Computed values

When D022-TiGa3 (space group I4/mmm) is calculated with PBEsol, the atomic volume is 15.2 Å³/atom. In experiments on TiGa3 (I4/mmm), the volume is 15.67 Å³/atom (diffraction).
We ran PBEsol on AuCd-type MoPt and found that its atomic volume is 14.9 Å³/atom.
When hexagonal NbZr₃N₄ (niobium zirconium nitride) (space group P6̄m2) is calculated with LDA, the atomic volume is 11.2 Å³/atom.
We ran r2SCAN on hcp Mg (space group P63/mmc) (at 4 GPa) and found that its atomic volume is 20.7 Å³/atom. In experiments on Mg (P63/mmc) at ambient pressure, the volume is 23.24 Å³/atom (diffraction).
When K4HBr3 (space group Pm-3m) is calculated with PET-OMAD-S (machine-learned potential), the atomic volume is 33.4 Å³/atom.
When InP (indium phosphide) is calculated with PBEsol, the atomic volume is 25.3 Å³/atom. In the lab, it shows a volume of 25.27 Å³/atom (diffraction).
When half-Heusler HfNiSn is calculated with PBEsol, the atomic volume is 18.3 Å³/atom. Experimentally, HfNiSn (F-43m) has a volume of 18.77 Å³/atom (diffraction).
We ran PBE on D022 NbAl3 (space group I4/mmm) (-2% uniaxial strain along [110]) and found that its atomic volume is 15.8 Å³/atom.